Calculated properties

| crystal | space group | system | expt. | theory | remark | computed Eg (direct) [eV] |
|---|---|---|---|---|---|---|
| ordered Ge₀.₂₅Si₀.₇₅ | #164 | - | - | DFT (PBEsol) | - | 0.544 |
| LiNbO3-type lithium tantalate | - | (0001) in-plane biaxial strain of -1.2% | unstrained LiTaO3 (R3c): smallest direct gap = 4.9 eV (298 K) | PBEsol0 | - | 6.116 |
| SnSiS2Se2 | - | sheet | - | DFT (PBEsol) | doubtful: the gap is so narrow that the bands may be crossed or inverted | 0.582 |
| ScCu₂GaO₄ | #164 | -1.6% [0001] uniaxial strain | - | DFT (PBEsol) | - | 1.561 |
| ScTaO₄ (scandium tantalate) | #119 | +3% [100] uniaxial strain | - | HSE06 hybrid DFT | - | 4.383 |
| ordered In₀.₅Al₀.₅N | #156 | -1% [0001] uniaxial strain | In0.5Al0.5N (alloy, wurtzite, P63mc): optical gap = 2.56 eV (film, sputtered on sapphire, degenerate n-type 10^20-10^21 cm-3, Burstein-Moss shifted) | GW (G0W0@PBE) | - | 1.855 |
| ordered Sn₀.₁₂₅Si₀.₈₇₅ | #38 | (001) in-plane biaxial strain of -1% | - | PBEsol0 | - | 1.603 |
| BZrN₂Cl | #119 | - | - | DFT (PBEsol) | - | 2.825 |
| Ba₂SrO₃ | #164 | - | - | HSE06@PBE | - | 3.981 |
| ordered W₀.₂₅Mo₀.₇₅S₀.₅Te₁.₅ | #44 | -0.75% [100] uniaxial strain | - | r2SCAN+rVV10 | - | 0.642 |
| willemite-II Si3N4 | I-43d | -3% biaxial strain in the (111) plane | unstrained Si3N4 (Fd-3m): band gap = 4.85 eV (powder, soft X-ray emission and absorption) | GFN1-xTB (tight binding) | - | 4.828 |
| Cs₃SbAsI₉ | #156 | - | - | TPSS | - | 1.746 |
| stannite Cu₂CdSiTe₄ | - | - | - | DFT (PBEsol) | - | 0.339 |
| Pb₂SiSe₄ | #14 | +1% [001] uniaxial strain | - | HSE06@PBE | - | 2.326 |
| CdBrI | P3m1 | - | - | PBE0@PBE | - | 3.803 |
| InScSi₂O₇ | #5 | - | - | r2SCAN meta-GGA | - | 4.325 |